## mullite-type Al₄Bi₂O₉, As-for-O substitution (As_O) (site 3 of 4), 1 in every 18 substituted
MS0 results
calculated widest gap near the Fermi level: 0.817 eV
calculated gap between filled and empty levels: 0.817 eV

## Mg2CdZnTe4 in R3m, neutral Te-on-Cd antisite, 32-atom cell
GGA-PBEsol results
calculated widest gap near the Fermi level: 0.395 eV
calculated gap between filled and empty levels: 0.395 eV

## SnTlBr₃ in Cmcm, Cl-for-Br substitution (Cl_Br) (4-fold site), 1 in every 18 substituted
r²SCAN+rVV10 results
calculated widest gap near the Fermi level: 1.921 eV
calculated gap between filled and empty levels: 1.921 eV

## LaFI₂, 2D sheet
HSEsol results
calculated widest gap near the Fermi level: 3.735 eV
calculated gap between filled and empty levels: 3.735 eV

## BaGaBO3F2 in P63/m, Na substituting for Ba, 1 in 6
DD-r²SCANH results
calculated widest gap near the Fermi level: 7.215 eV
calculated gap between filled and empty levels: 1.050 eV
net spin moment of the cell: 1 μB
largest spin moment on one atom: 0.487 μB

## α-silver gallium oxide in R3̄m, Pd-for-Ga substitution (Pd_Ga), 1 in every 7 substituted
HSE06 results
remark: doubtful
calculated widest gap near the Fermi level: 1.173 eV
experiment: undoped AgGaO2 (3-layer polytype, R-3m): band gap 2.5 eV (powder, diffuse reflectance)

## Sr4Ta2PN5 in P1, close pair
GGA-PBEsol results
calculated widest gap near the Fermi level: 1.615 eV
calculated gap between filled and empty levels: 1.615 eV

## Al₂GaSc₃N₆ in P3m1, P-for-N substitution (P_N) (site 6 of 6), 1 in every 18 substituted
rVV10 results
calculated widest gap near the Fermi level: 2.462 eV
calculated gap between filled and empty levels: 2.462 eV